Compound	Space group	Case	lab value	Method	Remark	Result
InNaO	P4/mmm, no. 123	(001) in-plane biaxial strain of +1.2%	-	DFT-r2SCAN	-	density of electronic states g(E) within roughly 0.2 eV on either side of the Fermi level 0.200 states/eV per atom; ⟨vF⟩ 6.025 10⁵ m/s
TiCuAl2	R3m, no. 160	-	-	DFT (LDA)	-	density of electronic states g(E) within roughly 0.2 eV on either side of the Fermi level 0.579 states/eV per atom
TlFeO3	R-3c, no. 167	ε_biax = -3% in the (10-10) plane, all other strains zero	-	revTPSS	-	density of electronic states g(E) within roughly 0.2 eV on either side of the Fermi level 0.465 states/eV per atom; spin polarization near the Fermi level -42.11 %; max. atomic spin moment ms 2.554 μB
Mg2CaHgO4	R3m, no. 160	under 15 GPa	-	r2SCAN+D3(BJ)	-	computed Eg (direct) 2.123 eV
rock salt strontium telluride	Fm-3m, no. 225	ε_biax = -3.6% in the (111) plane, all other strains zero	unstrained SrTe (Fm-3m): smallest direct gap 3.6 eV (optical spectroscopy)	GW (G0W0@PBE)	-	computed Eg (direct) 3.230 eV
ordered Hf0.25Ti0.75Si	Pmmm, no. 47	-	-	DFT-r2SCAN	-	longest Hf bond length in the first coordination shell 2.934 Å
Sr2FeVO6	P4/mmm, no. 123	-	-	PET-OMat-S (machine-learned potential)	-	volume 12 Å³/atom
nickel chromate (NiCrO4)	Cmcm, no. 63	ε_biax = +1.6% in the (001) plane, all other strains zero	-	MACE-MPA-0 (machine-learned potential)	-	strain energy Es 3.838 meV per atom; half-trace of the in-plane stress tensor (compression negative) 3.065 GPa
HfTaCrN3	Imm2, no. 44	-	-	SevenNet-0 (machine-learned potential)	-	G_VRH 31.81 GPa; polycrystalline Young's modulus (Hill) 91.83 GPa; isotropic Poisson ratio (VRH) 0.444; aggregate compressional wave velocity VP 5.159 km s⁻¹; speed of sound (shear waves, polycrystal) 1.642 km s⁻¹; Debye characteristic temperature from elastic data 253.1 K
HfZrTi2W8	P3m1, no. 156	-	-	PET-MAD-S 1.6 (machine-learned potential)	-	volume 18 Å³/atom
MoAg	Cmmm, no. 65	(010) in-plane biaxial strain of +1.2%	-	DFT-PBEsol	-	density of electronic states g(E) within roughly 0.2 eV on either side of the Fermi level 0.675 states/eV per atom; ⟨vF⟩ 5.615 10⁵ m/s; strain energy Es 1.283 meV per atom; half-trace of the in-plane stress tensor (compression negative) 1.084 GPa
Ge2ZrSnO6	Amm2	-	-	DFT-PBEsol	-	conduction-band effective mass 0.44 mₑ
VNbO2Se2	Cmmm, no. 65	-	-	DFT-PBE	-	computed E_gap 0.0 eV
ordered Sn0.25Si0.25Ge0.5	P3m1, no. 156	ε_[11-20] = -1.2%, uniaxial	-	DFT-r2SCAN	without LO-TO splitting	maximum zone-center phonon frequency (no LO-TO splitting) 386 cm⁻¹
ordered W0.8Mo0.2N	P-6m2, no. 187	-	-	PET-OMat-S (machine-learned potential)	-	volume 10 Å³/atom
ordered Sn0.5Ge0.5Te	Cm, no. 8	(001) in-plane biaxial strain of +2.25%	-	PBE0	-	computed Eg (direct) 1.169 eV
TiW	Pm-3m, no. 221	-	-	SevenNet-l3i5 (machine-learned potential)	without LO-TO splitting	maximum zone-center phonon frequency (no LO-TO splitting) 214 cm⁻¹
TiVSe2Te2	-	two-dimensional crystal, +1% in-plane biaxial strain	-	DFT-PBE	-	magnetic moment 0.2 μ_B/atom
ZrTi2TaSi8	C222, no. 21	-	-	DFT-r2SCAN	-	lattice parameter a 4.879 Å; unit cell dimension b 8.646 Å; unit-cell edge length c 8.404 Å; D_calc 5.551 g/cc; mean NN distance 2.562 Å
In2SeS	P-6m2	+1.5% biaxial strain in the (0001) plane	-	r2SCAN+D4	doubtful: it includes the strain energy of another functional's geometry	strain energy Es 3.820 meV per atom
Pb4Zn2SeTe5	Pm, no. 6	(010) in-plane biaxial strain of -0.8%	-	DFT-PBE	-	lattice parameter a 7.711 Å; unit cell dimension b 4.479 Å; unit-cell edge length c 12.24 Å; D_calc 6.790 g/cc; mean NN distance 2.845 Å; shortest center-to-vertex distance in the Zn coordination polyhedron 2.588 Å
HfGeN2	P4/mmm, no. 123	-	-	RPBE	doubtful: it includes the strain energy of another functional's geometry	ΔEf -0.3 eV per atom
W3Ta5	P2/m, no. 10	-	-	DFT-PBE	-	volume 17 Å³/atom
PbZnSeTe	P3m1, no. 156	-	-	mBJ	-	direction-averaged hole mass mh (harmonic mean) 0.562 mₑ